Calculated properties

| Formula | System | lab value | Functional | CBM depth below vacuum [eV] |
|---|---|---|---|---|
| AlSb | (110) slab, 6.6 Å film | electron affinity 3.6 eV ((110) face, photoelectric threshold minus the band gap) | DFT (PBE) | 4.86 |